r²SCAN predicts that neutral Cu on the Pd site (next to 2 Bi, 2 Cu and 8 Pd) in Pd6CuBi intermetallic (P4/mmm, no. 123) (32-atom simulation cell) has a mean outward shift of the defect site's first shell of neighbours of -0.033 Å and a largest shift of a host atom of 0.096 Å.
HSE predicts that the (101) surface of Nb4MoGe3 (I4/mcm) (11.3 Å film) (remark: doubtful: it includes the strain energy of another functional's geometry) has a surface energy of 2.0 J/m2.
PET-OMAD-S (machine-learned potential) predicts that Ca2CdPSb (Cmc21, no. 36) has an elastic Debye temperature of 280.7 K.
rev-vdW-DF2 predicts that Cd-site Te in cadmium indate (I41/amd, no. 141) (substituted fraction x = 1/4) (remark: doubtful) has a net spin moment of the cell of 0.109 μB and a largest spin moment on one atom of 0.041 μB.
SevenNet-0 (machine-learned potential) gives Ba2Pb4HfO8 (barium lead hafnium oxide) (I4/mmm, no. 139) an elastic Debye temperature of 255.0 K.
HISS gives a neutral vanadium vacancy in Ta3VN4 (tantalum vanadium nitride) (P-6m2, no. 187) (32-atom simulation cell) (remark: doubtful: the moment doesn't fit the electron count, so bands are partly filled on this k-mesh) a calculated gap between filled and empty levels of 0.000 eV, a net spin moment of the cell of 1.889 μB and a largest spin moment on one atom of 0.808 μB.
rSCAN gives a neutral O vacancy (site 1 of 4) in Pb2HfTiO6 (Cm) (30-atom cell, from the pure elements) (remark: doubtful: it includes the strain energy of another functional's geometry) a formation energy of 5.1 eV.
MACE-MPA-0 (machine-learned potential) predicts that a neutral Bi vacancy (8-fold site) in SrMnBi2 intermetallic (C2, no. 5) (32-atom supercell, elemental reference states) has a formation energy of 0.7 eV.
r²SCAN predicts that Y2Hf4C3N3 (P2/m, no. 10) has a density of states within about 0.4 eV of the Fermi level of 0.149 states/eV per atom.
r²SCAN gives Y substituting for Ru in B2 TiRu (Pm-3m) (1 in 16) a density of states within about 0.4 eV of the Fermi level of 0.446 states/eV per atom.
DFT-LDA gives the (001) surface plane of Ta2Cr intermetallic (I4/mmm, no. 139) (19.3 Å thick layer) a density of states within about 0.2 eV of the Fermi level of 0.991 states/eV per atom.
GGA-PBEsol predicts that TiTa2Ru4Al intermetallic (R-3m, no. 166) has an elastic constant C33 of 412.9 GPa, an elastic constant C44 of 123.7 GPa, a Poisson's ratio (Hill average) of 0.295, a longitudinal speed of sound in a polycrystal of 5.921 km/s, a transverse speed of sound in a polycrystal of 3.192 km/s and an elastic Debye temperature of 434.4 K.
DFT-LDA predicts that an isolated sheet of PdSnSe4 (palladium tin selenide) (P2/m, no. 10) (layer number N = 1) has an electron affinity of 5.3 eV.
GGA-PBEsol predicts that Ag5AuIn4Sb4 (P-1) (remark: doubtful: a label or description may not fit the structure that was computed) has an energy of mixing from Au3In2Sb2 and Ag3In2Sb2 in the C2/m structure of -2.085 meV/atom.
HSE12s predicts that the (110) surface plane of Li2PtAl intermetallic (F-43m, no. 216) (8.5 Å thick layer) has a density of states within about 0.2 eV of the Fermi level of 0.320 states/eV per atom.
HSE predicts that Sr2FeO3F (I4mm, no. 107) has a calculated widest gap near the Fermi level of 3.895 eV, a calculated gap between filled and empty levels of 3.895 eV and a largest spin moment on one atom of 3.977 μB.
HSE gives an indium(III) phosphide(100) slab (P42/mnm, no. 136) (17.9 Å thick layer) a mean distance to the nearest neighbour of 2.519 Å, a distance between the film's outermost nuclei of 15.79 Å and a shortest distance between two atoms of 2.457 Å.
EAM (force field) gives Ag8Cu intermetallic (P-1, no. 2) a volume of 17 Å³/atom.
PET-MAD-S 1.6 (machine-learned potential) gives Zr4Ag3 intermetallic (I4/mmm, no. 139) an elastic constant C44 of 67.92 GPa, a Poisson's ratio (Hill average) of 0.320, a longitudinal speed of sound in a polycrystal of 4.351 km/s, a transverse speed of sound in a polycrystal of 2.240 km/s and an elastic Debye temperature of 271.9 K.
HSE predicts that Pd-site In in L11 PdAg (substituted fraction x = 1/16) (remark: doubtful) has a density of states within about 0.4 eV of the Fermi level of 0.304 states/eV per atom.
HSE predicts that Cs3CrF6 (cesium chromium fluoride) (Fm-3m, no. 225) has a density of 4.398 g/cm³, a mean distance to the nearest neighbour of 2.301 Å, a lattice constant a of 9.483 Å and a mean distance from Cs to its 6 nearest neighbours of 3.197 Å.
HSE gives Ca6La3Al2GaN3 (C2/m, no. 12) a volume of 24 Å³/atom.
HSE03 gives Cu-site Hg in CuHf2Bi3 intermetallic (P-4m2, no. 115) (substituted fraction x = 1/4) a density of states within about 0.4 eV of the Fermi level of 0.465 states/eV per atom.
GGA-PBEsol predicts that BaNiCu2 intermetallic (R3m, no. 160) has an elastic constant C13 of 21.56 GPa, an elastic constant C33 of 104.6 GPa, an elastic constant C44 of 8.58 GPa and a Poisson's ratio (Hill average) of 0.330.
r2SCAN+rVV10 predicts that Fe3CoNi2Ge3 (iron cobalt nickel germanide) (Amm2, no. 38) has a net magnetic moment of 0.9 μB/atom.
r²SCAN gives a neutral B vacancy in Rh2ZnB (P21/m) (32-atom cell) a density of states within about 0.4 eV of the Fermi level of 0.444 states/eV per atom.
DFT-LDA gives vanadium-site Ta in VMo7 intermetallic (P4/mmm, no. 123) (substituted fraction x = 1/4) a density of states within about 0.4 eV of the Fermi level of 0.580 states/eV per atom.
GGA-PBEsol gives Lu substituting for Mo (site 1 of 2) in β′-MoO3 (P21/c) (1 in 8) (remark: doubtful: the cell isn't fully relaxed) a substitution energy of 2.4 eV.
PBEsol+U gives Ti-site Cr in tetragonal PTO (P4mm, no. 99) (substituted fraction x = 1/8) a net spin moment of the cell of 2 μB and a largest spin moment on one atom of 2.364 μB.
HSE gives Na4In4As3P (P1, no. 1) an elastic Debye temperature of 212.1 K.
GGA-PBEsol gives the (100) surface plane of SmCoSb2 (samarium cobalt antimonide) (P4/nmm, no. 129) (8.6 Å thick layer) a mean distance to the nearest neighbour of 2.675 Å, a distance between the film's outermost nuclei of 6.655 Å and a shortest distance between two atoms of 2.411 Å.
Measurements on CdSiP2 (I-42d) find a band gap of 2.2 eV. HISS predicts that CdSiP2 (I-42d) has a calculated band gap of 2.3 eV.